Computed values

r2SCAN meta-GGA predicts that AlCuHg$_2$Te$_4$ (No. 121) has a volume of 31.2 Å3/atom.
r²SCAN+rVV10 predicts that Cu$_4$LiZn$_8$ (No. 139) has a volume of 13.6 Å3/atom.
r²SCAN+rVV10 predicts that NaS$_2$Tm (No. 166) has a volume of 21.5 Å3/atom. When it is measured, the volume is 21.88 Å³/atom (293 K, diffraction).
r2SCAN meta-GGA gives CaNi$_4$Sn$_2$ (No. 140) a volume of 16.2 Å3/atom.
DFT (PBEsol) gives CaZn$_{11}$ (No. 141) a volume of 15.2 Å3/atom.
r2SCAN meta-GGA predicts that AlErNi (No. 189) has a volume of 17.5 Å3/atom.
r²SCAN+U predicts that FeMn$_2$O$_{12}$P$_3$ (No. 6) has a volume of 11.4 Å3/atom.
r²SCAN+U gives rodolicoite (FeO$_4$P) a volume of 13.8 Å3/atom. In experiments on it, the volume is 13.94 Å³/atom (diffraction).
r2SCAN meta-GGA predicts that AlGaNiO$_4$ (No. 91) has a volume of 9.6 Å3/atom.
r²SCAN+U gives ScCrTeO6 (P321) a volume of 11.2 Å3/atom.
r2SCAN meta-GGA predicts that Ba3Co2O7 (Ccce) has a volume of 14.0 Å3/atom.
r2SCAN meta-GGA predicts that ordoñezite (O$_6$Sb$_2$Zn) has a volume of 11.4 Å3/atom. In experiments on it, the volume is 11.19 Å³/atom (diffraction).
r2SCAN meta-GGA predicts that hexagonal NW (No. 187) has a volume of 10.2 Å3/atom. Measurements on NW (P-6m2) find a volume of 10.23 Å³/atom (diffraction).
r2SCAN meta-GGA predicts that Mo$_5$O$_8$Sr (No. 14) has a volume of 11.7 Å3/atom.
r2SCAN meta-GGA predicts that PdPt$_7$ (No. 225) has a volume of 15.2 Å3/atom.
r2SCAN meta-GGA predicts that Sc12ZrAl3 (P4/mmm) has a volume of 22.5 Å3/atom.
r2SCAN meta-GGA predicts that Hf$_7$MoO$_{16}$ (No. 1) has a volume of 11.0 Å3/atom.
r2SCAN meta-GGA predicts that PPbPt$_3$ (No. 129) has a volume of 18.2 Å3/atom.
r2SCAN meta-GGA predicts that Cu$_2$S$_4$SnTl$_2$ (No. 72) has a volume of 22.9 Å3/atom. Measurements on it find a volume of 22.58 Å³/atom (175 K, diffraction).
r2SCAN meta-GGA gives CuGaHg$_2$Te$_4$ (No. 121) a volume of 31.2 Å3/atom.
r2SCAN meta-GGA gives CaLaPt (No. 62) a volume of 28.1 Å3/atom.
r2SCAN meta-GGA gives Ca$_3$Se$_4$Sn (No. 65) a volume of 26.7 Å3/atom.
r²SCAN+rVV10 predicts that Sc$_5$Te$_6$ (No. 12) has a volume of 26.9 Å3/atom.
r2SCAN meta-GGA gives Fe$_3$Zr (No. 115) a volume of 14.2 Å3/atom.
r²SCANh predicts that BBi$_{15}$O$_{24}$ (No. 1) has a volume of 18.2 Å3/atom.
r²SCAN+rVV10 predicts that In$_{17}$NbSe$_{27}$ (No. 1) has a volume of 26.0 Å3/atom.
optB86b-vdW predicts that PdSeTe (No. 156) has a volume of 22.1 Å3/atom.
r2SCAN meta-GGA predicts that N$_3$Sc$_2$Zr$_4$ (No. 136) has a volume of 15.9 Å3/atom.
r2SCAN meta-GGA gives Mo11RuSi24 (P1) a volume of 13.3 Å3/atom.
DFT (PBEsol) gives Ge$_2$Ti$_3$ (No. 127) a volume of 15.6 Å3/atom.
r²SCAN+U+rVV10 predicts that Mg4NiO4(OH)2 (P-3m1) has a volume of 8.7 Å3/atom.
r²SCAN+rVV10 gives BaK$_2$Nb$_2$O$_7$ (No. 139) a volume of 14.6 Å3/atom.